Simulation summary

We ran HSE06+D3 on orthorhombic S (elemental sulfur) in No. 63 and found that its mean atomic volume is 26 A^3/atom. Measurements on S (Fddd) find a volume of 25.76 Å³/atom (298 K, diffraction).
When Hg2AtBr3 in Cm is calculated with rVV10, the mean atomic volume is 34 A^3/atom.
When 2H-CrS2 in P63/mmc is calculated with optPBE-vdW, the mean atomic volume is 17 A^3/atom.
When orthorhombic Al4AuPt5Ca2 in No. 65 is calculated with r2SCAN, the mean atomic volume is 18 A^3/atom.
We ran PET-OMat-S (machine-learned potential) on Ni6SiSb in P4/mmm and found that its mean atomic volume is 12 A^3/atom.
We ran r²SCAN+D3(BJ) on IrSF in R3m and found that its mean atomic volume is 16 A^3/atom.
We ran PBEsol on trigonal SnCsSb in No. 156 and found that its mean atomic volume is 40 A^3/atom.
When trigonal CuSrLiF6 in No. 149 is calculated with r²SCAN+D4, the mean atomic volume is 13 A^3/atom.